First-principles data

formula; space group; case; theory; result; expt.
Mg2AgCd; Fm-3m; uniaxial strain ε = +2% along [111]; r²SCAN; "electronic DOS in a window of about ±0.2 eV centered on the Fermi energy 0.256 states/eV per atom; mean carrier speed at the Fermi energy 13.23 10⁵ m/s"; -
Sn2GeSiO8; I-4; -; PET-OMat-S (machine-learned potential); cell volume per atom 10 Å³/atom; -
Cd4SnS3Te2; I4mm; constrained to the Pb4SnS3Te2 lattice; GGA-PBE; electronic DOS in a window of about ±0.2 eV centered on the Fermi energy 0.157 states/eV per atom; -
AlSb; F-43m; -; GGA-PBEsol; enthalpy of formation -0.1 eV per atom; formation enthalpy = -50.4 kJ/mol (zincblende, 298.15 K)
CaSnF6; R-3; -; GGA-PBEsol; "density 3.230 g/cm3; average nearest-neighbor distance 2.008 angstrom; unit-cell parameter a 5.757 angstrom; unit cell dimension c 14.66 angstrom; Ca-site bond length averaged over the 6 nearest neighbours 2.243 angstrom"; -
SrBaTi2O6; P4/mmm; under biaxial strain of -1% in the (001) plane; GGA-PBEsol; "unit-cell parameter a 3.892 angstrom; unit cell dimension c 7.911 angstrom; density 5.774 g/cm3; average nearest-neighbor distance 2.111 angstrom; shortest Ba–neighbor distance in the first coordination shell 2.752 angstrom; d_max from Ba to its first coordination shell 2.818 angstrom"; -
AlB5N6; R32; +2% biaxial strain in the (0001) plane; MACE-MPA-0+D3(BJ) (machine-learned potential); "E_strain 19.98 meV/atom; average in-plane normal stress (+ tensile, − compressive) 16.45 GPa"; -
MoAg; R-3m; -; GGA-PBEsol; "density 10.70 g/cm3; average nearest-neighbor distance 2.737 angstrom; unit-cell parameter a 2.737 angstrom; unit cell dimension c 14.63 angstrom; Ag-site bond length averaged over the 12 nearest neighbours 2.821 angstrom"; -
beryllium telluride (BeTe); F-43m; -; GGA-PBEsol; bulk modulus B_0 60 GPa; bulk modulus = 66.8 GPa
ScGa2AlO6; Cm; at 5 GPa; LDA; computed VBM–CBM gap 3.0 eV; -
Y3TaO7; C222_1; -; GGA-PBEsol; "unit-cell parameter a 7.465 angstrom; b 10.44 angstrom; unit cell dimension c 7.398 angstrom; density 6.448 g/cm3; average nearest-neighbor distance 2.088 angstrom; minimum distance from Ta to any other atom 1.928 angstrom"; a = 7.424, b = 10.476, c = 7.452 Å (diffraction, on the paper's own axes)
MgZnO2; P4/mmm; -; MACE-MPA-0 (machine-learned potential); energy relative to the ordered R-3m structure -8.235 meV/atom; -